DFT results

Within r2SCAN meta-GGA, AgHg₂ScSe₃S in Cm is found to have a V/N of 27.6 Å^3/atom.
PbP₂O₆ in C2/m was studied in r2SCAN meta-GGA, where its V/N equals 14.9 Å^3/atom. In the lab, PbP2O6 (P21/c) shows a volume of 13.91 Å³/atom (diffraction).
KNa₂P in Fm3̄m was studied in DFT (PBEsol), where its V/N equals 23.0 Å^3/atom.
Within PET-OMat-S (machine-learned potential), Ca2Mg2Au4AlGa in C222 (-4.5% biaxial strain in the (010) plane) is found to have a V/N of 20.9 Å^3/atom.